Formula; Symmetry; System; Method; Remark; Result; lab value
CdMgSe10Sn8; P3m1; using the MgCdZn8Se10 cell parameters; DFT (r2SCAN); -; electronic density of states near the Fermi level (within about 0.4 eV) 0.339 states/eV per atom; -
Cl7Fe2K3; I4/mmm; -; PET-OMat-S (machine-learned potential); -; frequency of the lowest Γ-point optical mode (negative values denote imaginary frequencies) 40.61 cm^-1; -
hexagonal GaInO3; -; +1% [0001] uniaxial strain; DFT-PBEsol; without LO-TO splitting; highest phonon wavenumber at q = 0 (without LO–TO splitting) 636 cm^-1; -
IrRu; P-6m2; +1% biaxial strain parallel to (10-10); WC; -; calculated band gap E_g 0.00 eV; -
BaHgF4; R-3m; at 2 GPa; DFT-PBEsol; -; calculated min. direct gap 2.415 eV; -
B2 CoFe; -; -; SevenNet-0 (machine-learned potential); without LO-TO splitting; highest phonon wavenumber at q = 0 (without LO–TO splitting) 187 cm^-1; -
zinc-blende ZnS; -; -; DFT (LDA); without LO-TO splitting; highest phonon wavenumber at q = 0 (without LO–TO splitting) 295 cm^-1; highest zone-centre phonon 278 cm⁻¹ (at 16 K, by Raman scattering)
TiReSe4; P-6m2; at 1.5 GPa; r2SCAN+rVV10; -; electronic density of states near the Fermi level (within about 0.2 eV) 0.710 states/eV per atom; -